When Pt (space group Fm-3m) is calculated with WC, the elastic constant C44 is 84.17 GPa, the Poisson's ratio (Voigt–Reuss–Hill average) is 0.386, the isotropic aggregate VP is 4.147 km/s, the isotropic aggregate VS is 1.786 km/s and the elastic-constant Debye temperature TD is 242.5 K. Experiment gives it a C44 of 76.5 GPa (fcc), a Poisson's ratio of 0.377 (cast), a longitudinal speed of sound of 3.96 km/s (298 K), a transverse speed of sound of 1730 m/s, or 1.73 km/s (293 K) and a Debye temperature of 240 K (low-temperature value).
When niobium monophosphide (space group I4_1md, No. 109) is calculated with DFT (PBEsol), the elastic constant C44 is 99.71 GPa, the Poisson's ratio (Voigt–Reuss–Hill average) is 0.270, the isotropic aggregate VP is 7.304 km/s, the isotropic aggregate VS is 4.100 km/s and the elastic-constant Debye temperature TD is 543.3 K. In the lab, it shows a C44 of 109 GPa (tetragonal non-centrosymmetric, single crystal, 77 K, ultrasound pulse-echo).
When SrCaRu2O6 (space group P4/mmm) is calculated with MACE-MPA-0 (machine-learned potential), the elastic constant C44 is 48.38 GPa, the Poisson's ratio (Voigt–Reuss–Hill average) is 0.371, the isotropic aggregate VP is 6.438 km/s, the isotropic aggregate VS is 2.913 km/s and the elastic-constant Debye temperature TD is 422.6 K.
When In2Ga2SSe3 (space group P3m1, No. 156) is calculated with MACE-MPA-0+D3(BJ) (machine-learned potential), the elastic constant C44 is 7.87 GPa and the Poisson's ratio (Voigt–Reuss–Hill average) is 0.232.
We ran PET-OMat-S (machine-learned potential) on Zr2PtCu (space group P4/mmm, No. 123) and found that its elastic constant C44 is 35.60 GPa, its Poisson's ratio (Voigt–Reuss–Hill average) is 0.409, its isotropic aggregate VP is 4.130 km/s, its isotropic aggregate VS is 1.620 km/s and its elastic-constant Debye temperature TD is 208.2 K.
When Sc6GaAlC2 (space group P4/mmm, No. 123) is calculated with PET-OMat-S (machine-learned potential), the elastic constant C44 is 78.08 GPa.
We ran GFN1-xTB (tight binding) on CuPt-ordered Ga2PAs (space group R3m) (on the lattice of Al2PAs) and found that its elastic constant C44 is 33.63 GPa, its Poisson's ratio (Voigt–Reuss–Hill average) is 0.319, its isotropic aggregate VP is 5.481 km/s, its isotropic aggregate VS is 2.825 km/s and its elastic-constant Debye temperature TD is 338.9 K.
When HfSiC2 (space group P-4m2) is calculated with DFT (PBE), the elastic constant C44 is 25.54 GPa.
We ran SevenNet-l3i5 (machine-learned potential) on β-CuBr (space group P63mc) and found that its elastic constant C44 is 8.58 GPa, its Poisson's ratio (Voigt–Reuss–Hill average) is 0.401, its isotropic aggregate VP is 3.384 km/s, its isotropic aggregate VS is 1.374 km/s and its elastic-constant Debye temperature TD is 162.6 K. Experimentally, CuBr (F-43m) has a longitudinal speed of sound of 3.33 km/s (single crystal, low temperature, resonant Brillouin scattering) and a Debye temperature of 161 K (single crystal, calorimetric, adiabatic calorimetry from 5 K).
When PrRu3C2 (space group P6/mmm) is calculated with PET-OMat-S (machine-learned potential), the elastic constant C44 is 100.5 GPa.
We ran PET-OMAD-S (machine-learned potential) on TiNbCSi (space group R3m, No. 160) and found that its elastic constant C44 is 41.20 GPa, its Poisson's ratio (Voigt–Reuss–Hill average) is 0.340, its isotropic aggregate VP is 6.710 km/s, its isotropic aggregate VS is 3.305 km/s and its elastic-constant Debye temperature TD is 466.6 K.
We ran PET-OMAD-S (machine-learned potential) on TaSiC2 (space group P3m1, No. 156) and found that its elastic constant C44 is 50.68 GPa, its Poisson's ratio (Voigt–Reuss–Hill average) is 0.316, its isotropic aggregate VP is 6.379 km/s, its isotropic aggregate VS is 3.309 km/s and its elastic-constant Debye temperature TD is 479.2 K.
We ran DFT (PBE) on L12 NbZn3 (space group Pm-3m, No. 221) and found that its elastic constant C44 is 109.8 GPa, its Poisson's ratio (Voigt–Reuss–Hill average) is 0.241, its isotropic aggregate VP is 5.656 km/s, its isotropic aggregate VS is 3.305 km/s and its elastic-constant Debye temperature TD is 441.9 K.
When ZrTi2W3N6 (space group P3m1, No. 156) is calculated with PET-OMAD-S (machine-learned potential), the elastic constant C44 is 222.3 GPa, the Poisson's ratio (Voigt–Reuss–Hill average) is 0.239, the isotropic aggregate VP is 7.122 km/s, the isotropic aggregate VS is 4.171 km/s and the elastic-constant Debye temperature TD is 636.7 K.
We ran DFT-LDA on KNbS3 (space group R3m) and found that its elastic constant C44 is 14.43 GPa, its Poisson's ratio (Voigt–Reuss–Hill average) is 0.355, its isotropic aggregate VP is 5.340 km/s, its isotropic aggregate VS is 2.529 km/s and its elastic-constant Debye temperature TD is 301.1 K.
When TaMo (space group Pm-3m, No. 221) is calculated with DFT (PBEsol), the elastic constant C44 is 73.32 GPa, the Poisson's ratio (Voigt–Reuss–Hill average) is 0.338, the isotropic aggregate VP is 5.125 km/s, the isotropic aggregate VS is 2.538 km/s and the elastic-constant Debye temperature TD is 334.3 K.
When ordered Mg0.6Zn0.4Se (space group I4/mmm, No. 139) is calculated with MACE-MPA-0+D3(BJ) (machine-learned potential), the elastic constant C44 is 41.12 GPa, the Poisson's ratio (Voigt–Reuss–Hill average) is 0.247, the isotropic aggregate VP is 5.104 km/s, the isotropic aggregate VS is 2.959 km/s and the elastic-constant Debye temperature TD is 364.2 K.
We ran PET-OMat-S (machine-learned potential) on RhNi2AgAl4 (space group P4/mmm) and found that its elastic constant C44 is 85.78 GPa.
When TiVGe2 (space group R-3m, No. 166) is calculated with PET-MAD-S 1.6 (machine-learned potential), the elastic constant C44 is 110.4 GPa, the Poisson's ratio (Voigt–Reuss–Hill average) is 0.252, the isotropic aggregate VP is 5.602 km/s, the isotropic aggregate VS is 3.226 km/s and the elastic-constant Debye temperature TD is 421.5 K.
When Sn2Ge2SSe3 (space group R-3m, No. 166) is calculated with PET-MAD-S 1.6 (machine-learned potential), the elastic constant C44 is 46.53 GPa, the Poisson's ratio (Voigt–Reuss–Hill average) is 0.265, the isotropic aggregate VP is 4.162 km/s, the isotropic aggregate VS is 2.355 km/s and the elastic-constant Debye temperature TD is 269.7 K.
When ordered Sr0.5Ca0.5O (space group P-6m2, No. 187) is calculated with MACE-MPA-0 (machine-learned potential), the elastic constant C44 is 26.42 GPa.